First-principles data

Within PET-OMat-S (machine-learned potential), tetragonal CaFeRuGe2 [I-4m2] (remark: without LO-TO splitting) is found to have a highest-frequency Γ mode without LO–TO splitting of 275 cm⁻¹. Li2SrSnSe4 [I-42m] was studied in MACE-MPA-0 (machine-learned potential), where its atomic volume equals 26.0 Å^3/atom. Within DFT (PBEsol), hexagonal Zr2Al [P-62m] is found to have a formation energy of -0.24 eV/atom. orthorhombic V3Mo [Cmcm] was studied in HSE06 hybrid DFT, where its density of states within about 0.2 eV of the Fermi energy equals 1.005 states/eV per atom. Within PET-MAD-S 1.6 (machine-learned potential), tetragonal CaZnSi2N4 [I-4] is found to have a bulk modulus B of 164 GPa. monoclinic Y2Au2SO3 [Pm] was studied in r2SCAN meta-GGA, where its polycrystalline transverse sound velocity equals 1.585 km s⁻¹ and its Θ_D (elastic) equals 202.4 K. rhombohedral Ga7P3As2Sb2 [R3m] was studied in DFT (PBEsol) (remark: without LO-TO splitting), where its highest-frequency Γ mode without LO–TO splitting equals 361 cm⁻¹. Within r2SCAN+SOC, monoclinic In3AlGa2P5Bi [Cm] (remark: doubtful: it includes the strain energy of another functional's geometry) is found to have a formation energy of -0.34 eV/atom. Within MACE-MPA-0 (machine-learned potential), orthorhombic Ba2CuSe3 [Immm] is found to have a lowest Γ-point phonon frequency excluding acoustic modes (imaginary reported as negative) of 32.14 cm⁻¹. Within rVV10, InSiTe3 [R-3] is found to have an average electron effective mass of 0.07 m_e. tetragonal BaRu2BP [I4mm] was studied in OFR2, where its density of states within about 0.2 eV of the Fermi energy equals 0.241 states/eV per atom. In the lab, ZnSe (zincblende, F-43m) shows a band gap of 2.7 eV (298 K). tetragonal zinc(II) selenide (ZnSe) [P4_2/mnm] was studied in r2SCAN meta-GGA, where its calculated bandgap energy equals 2.01 eV. Within optB88-vdW, rhombohedral ScSnSbTe4 [R3m] (remark: doubtful: it includes the strain energy of another functional's geometry) is found to have a formation energy of -0.58 eV/atom. Within HSE06 hybrid DFT, monoclinic strontium orthosilicate (Sr2SiO4) [P2_1/m] is found to have an atomic volume of 14.9 Å^3/atom. CsRbKNaS2 [Pmm2] was studied in DFT-LDA, where its formation energy referenced to the P4mm phases of CsRbNa2S2 and CsRbK2S2 equals 26.16 meV atom⁻¹. In experiments on Te (trigonal, P3121) at ambient pressure, the band gap is 0.32 eV (quoted from earlier literature). Te [R-3] (at 1 GPa) was studied in HSE06 hybrid DFT, where its calculated bandgap energy equals 1.12 eV.